At the r2SCAN meta-GGA level, TlAuCl4 (space group P4/mcc) shows an optical dielectric constant of 4.95. According to r2SCAN+rVV10, rhombohedral KSmSe2 (space group R-3m) (remark: 4f moments left out) has a magnetic moment per atom of 0.0 μB per atom. At the the Bethe-Salpeter equation (on r2SCAN's bands) level, hexagonal indium(III) chloride (InCl3) (space group P63/mmc) shows a total oscillator strength f_tot of the first bright exciton of 0.53 per nm³, an exciton singlet–triplet splitting of 149.3 meV, a Bethe-Salpeter binding energy E_b of the first singlet exciton of 1.633 eV and an energy of the first bright exciton relative to the lowest singlet exciton of 926 meV. According to r2SCAN meta-GGA, tetragonal LiSrN (space group P42/mmc) has an ion-clamped dielectric constant (r²SCAN) of 5.84. At the DFT (PBEsol) level, MoSi (space group P4/nmm) (wavelength: 633, thickness: 10) shows a CIE b* of 4, a chroma C* of 4, a solar absorptivity of a planar surface of 45 %, a daylight transmittance at a film thickness of 10 nm of 17 %, a width of the photon-energy interval showing hyperbolic behaviour of 0.00 eV and an absolute reflectance anisotropy between polarizations at 633 nm of 16 points. At the r2SCAN+rVV10 level, cubic Hg3Se2Cl2 (space group I213) shows an average volume per atom of 27 Å³ per atom. In experiments on it, the volume is 26.56 Å³/atom (diffraction). At the vdW-DF3-opt2 level, rhombohedral SrSn2P2 (space group R-3m) shows a formation enthalpy of -0.6 eV per atom. According to r2SCAN meta-GGA, layered LiRhO2 has an ion-clamped dielectric constant (r²SCAN) of 6.35.